Computed values

According to PBE, LiAlB4 in Immm has a volume per atom of 8.4 A^3/atom. According to PBE0, copper hydroxyfluoride in Pna2<sub>1</sub> has a volume per atom of 8.8 A^3/atom. Experiment gives Cu(OH)F (P21/c) a volume of 9.87 Å³/atom (diffraction). At the r²SCAN+U level, Br<sub>6</sub>ReV in P31m shows a volume per atom of 30.8 A^3/atom. At the PBEsol level, Mg<sub>3</sub>N<sub>4</sub>W in Pmn2<sub>1</sub> shows a volume per atom of 12.8 A^3/atom. At the r2SCAN level, KCl3 in P4/mmm shows a volume per atom of 32.1 A^3/atom. At the PBE level, LiRbTe in P4/nmm shows a volume per atom of 33.0 A^3/atom. According to PBE, BaLu2O4 in Cmcm has a volume per atom of 15.3 A^3/atom. According to r²SCAN+U, CsFe<sub>2</sub>O<sub>4</sub> in Cm has a volume per atom of 18.2 A^3/atom.